Computed values

the Hf-Pt-Cu compound HfPtCu$_{2}$ [P4/mmm, tetragonal] was studied in HSE12s, where its volume equals 15.5 Å³ per atom.

Within HSE06, the Ti-Li-Sn compound Ti$_{2}$LiSn [Cmmm, orthorhombic] is found to have a theoretical band gap of 0.00 eV.

delafossite LaCuO$_{2}$ (+3% uniaxial strain along [11-20]) was studied in HSE06, where its theoretical smallest direct gap equals 3.901 eV, its energy relative to the unstrained cell equals 6.142 meV/atom and its uniaxial stress, positive in tension equals 3.603 GPa.

IrSi$_{2}$ (iridium silicide) [Fm$\bar{3}$m, cubic] was studied in revTPSS, where its volume equals 15.2 Å³ per atom.

Within HSE06, the La-Au-Zn-Ga compound LaAuZnGa$_{2}$ [I$\bar{4}$m2, tetragonal] is found to have a density of states within about 0.2 eV of the Fermi level of 0.310 states/eV per atom, a shear modulus (Hill average) of 49.29 GPa, a Young's modulus (Hill average) of 124.3 GPa, an elastic constant C11 of 155.8 GPa, an elastic constant C12 of 33.28 GPa and an elastic constant C13 of 66.32 GPa.

ordered W$_{0.8}$Mo$_{0.2}$N [P$\bar{6}$m2, hexagonal] was studied in PBEsol, where its density of states within about 0.2 eV of the Fermi level equals 0.539 states/eV per atom.

Within r2SCAN+rVV10, Ni5Al3 [Cmmm] is found to have a density of states within about 0.2 eV of the Fermi level of 0.469 states/eV per atom.

Within rVV10, orthorhombic diantimony triselenide (+1% uniaxial strain along [001]) (remark: without LO-TO splitting) is found to have a top optical phonon of 206 cm⁻¹. When unstrained Sb2Se3 (orthorhombic Pbnm, Pnma) is measured, the highest zone-centre phonon is 213.3 cm⁻¹ (single crystal, Raman spectroscopy).

In$_{2}$BiSb$_{3}$Te$_{2}$ [P1, triclinic] was studied in r2SCAN-L, where its density of states within about 0.4 eV of the Fermi level equals 0.312 states/eV per atom.

Within LDA, the Co-Rh-Ni-Sc compound Co$_{2}$RhNi$_{3}$Sc$_{6}$ [Immm, orthorhombic] is found to have a density of states within about 0.4 eV of the Fermi level of 0.667 states/eV per atom.

CdIn$_{4}$Bi$_{4}$S (cadmium indium bismuth sulfide) [R3m, rhombohedral] was studied in LDA (remark: doubtful: it includes the strain energy of another functional's geometry), where its energy of formation equals -0.02 eV per atom.

cubic Laves phase TiCo$_{2}$ was studied in PET-MAD-S 1.6 (machine-learned potential), where its lowest optical phonon at the zone centre (negative if imaginary) equals 46.26 cm⁻¹.

Within PBEsol, Mn$_{5}$Si (manganese silicide) [Cmmm, orthorhombic] (remark: without LO-TO splitting) is found to have a top optical phonon of 389 cm⁻¹.

pyrochlore-type scandium pyrosilicate (at 8 GPa) was studied in AM05, where its volume equals 8.8 Å³ per atom. Measurements on Sc2Si2O7 (C2/m) at ambient pressure find a volume of 11.47 Å³/atom (diffraction).

Within OFR2, the Mo-Pt-Au compound MoPt$_{2}$Au$_{2}$ [P$\bar{3}$m1, trigonal] is found to have a density of states within about 0.2 eV of the Fermi level of 0.849 states/eV per atom.

Within PBEsol, L21 TaCo$_{2}$Al is found to have a lowest optical phonon at the zone centre (negative if imaginary) of 197.5 cm⁻¹.

Within r2SCAN, K$_{2}$LiTlI$_{4}$ (potassium lithium thallium iodide) [P2/m, monoclinic] is found to have a volume of 40.5 Å³ per atom.

silver aluminium diselenide [P$\bar{4}$m2, tetragonal] (-1.2% biaxial strain in the (001) plane) was studied in TASK, where its theoretical smallest direct gap equals 2.406 eV. When unstrained AgAlSe2 (I-42d) is measured, the band gap is 2.7 eV (powder, diffuse reflectance).

Within LDA, MgFeNi2C (magnesium iron nickel carbide) [P4/mmm] (-1.5% axial strain along [100] at fixed cross-section) is found to have a net moment of 0.00 μB per atom.

TiSi$_{4}$TaC$_{6}$ [P3m1, trigonal] (+2.4% biaxial strain in the (10-10) plane, other dimensions held) was studied in r2SCAN (remark: doubtful: the average over energy may be far from the value at the Fermi level itself, and can even change the other way), where its density of states within about 0.4 eV of the Fermi level equals 0.175 states/eV per atom.

Y3PtZn2 [P4/mmm] was studied in PBEsol, where its elastic constant C33 equals 111.3 GPa, its elastic constant C44 equals 45.70 GPa, its Drude plasma energy (mean over directions) equals 3.710 eV, its Drude plasma energy (in the basal plane) equals 4.064 eV, its Drude plasma energy (along c) equals 2.872 eV and its resistivity times mean free path, ρλ (mean over directions) equals 15.66 10⁻¹⁶ Ω m².

ordered Mg$_{0.25}$Cd$_{0.75}$Se$_{0.25}$S$_{0.75}$ [Amm2, orthorhombic] was studied in HSE06, where its theoretical band gap equals 2.15 eV.

Within PBEsol, ordered Cs$_{1.5}$K$_{0.5}$AuAs$_{0.5}$P$_{0.5}$ [Pm, monoclinic] (+2% biaxial strain in the (001) plane) (remark: doubtful) is found to have a mean electronic relative permittivity of 7.369 and a long-wavelength refractive index (mean over directions) of 2.715.

Within PBEsol, Sn2MnO4 [P42/mbc] (remark: not the ground state; without LO-TO splitting) is found to have a top optical phonon of 623 cm⁻¹.

Within rev-vdW-DF2, 1T-tantalum(IV) selenide is found to have a lowest optical phonon at the zone centre (negative if imaginary) of 150.2 cm⁻¹.

Within rVV10, InS$_{3}$ (indium sulfide) [P1, triclinic] is found to have a hole mass (harmonic mean over directions) of 1.333 m_e, a shear modulus (Hill average) of 8.34 GPa, a Young's modulus (Hill average) of 22.19 GPa, a highest zone-centre vibration of the computed cell of 423.4 cm⁻¹ and a Poisson's ratio (Hill average) of 0.330.

KLiCdO2 [P3m1] was studied in PBEsol (remark: doubtful), where its static permittivity equals 10.3.

beta-dialuminium titanium pentaoxide (+1.5% biaxial strain in the (100) plane) was studied in PBEsol, where its lowest optical phonon at the zone centre (negative if imaginary) equals 140.5 cm⁻¹, its mean electronic relative permittivity equals 4.170 and its long-wavelength refractive index (mean over directions) equals 2.042. Measurements on unstrained Al2TiO5 (orthorhombic, Cmcm) find a refractive index of 2.04 (at 589 nm, greatest principal value).

Within PET-MAD-S 1.6 (machine-learned potential), K$_{4}$HClBr$_{2}$ [P2/m, monoclinic] (+1.5% biaxial strain in the (001) plane) is found to have an energy relative to the unstrained cell of 1.122 meV/atom and a mean in-plane stress, positive in tension of 0.369 GPa.

the Ca-La-Y-Ag compound CaLaYAg [P4mm, tetragonal] was studied in HSE06 (remark: doubtful: it includes the strain energy of another functional's geometry), where its energy of formation equals -0.09 eV per atom.

Within LDA, rutile titanium(IV) oxide [P4$_{2}$/mnm, tetragonal] is found to have a theoretical smallest direct gap of 1.852 eV. As measured, TiO2 (P42/mnm) has a smallest direct gap of 3.2 eV (rutile).

Zr4SnC2Se [P-6m2] was studied in MS1, where its volume equals 17.2 Å³ per atom.